First-principles data

Na3Li2SrNbNiAs4 in P1 by r2SCAN+rVV10 → mean atomic volume 20.7 Å³ per atom
LiZnAlS$_3$ in #9 by DFT-r2SCAN → mean atomic volume 19.8 Å³ per atom
LiCa$_2$Al in #225 by DFT-r2SCAN → mean atomic volume 27.6 Å³ per atom
Ag$_3$Au$_3$Ta$_2$Te$_8$ in #160 by r2SCAN+rVV10 → mean atomic volume 31.1 Å³ per atom
ZnGe$_5$As$_2$ in #115 by DFT-HSE06 → mean atomic volume 22.9 Å³ per atom
Bi$_2$Sb$_2$C$_3$H$_6$Te$_5$Cl$_2$ in #1 by rev-vdW-DF2 → mean atomic volume 22.4 Å³ per atom
Rb$_3$CuO$_2$F$_2$ in #71 by HSEsol → mean atomic volume 19.4 Å³ per atom
strontium disilicide (SrSi$_2$) in #164 by r2SCAN+rVV10 → mean atomic volume 23.2 Å³ per atom; vs lab value: SrSi2 (P4132): volume = 23.26 Å³/atom (diffraction)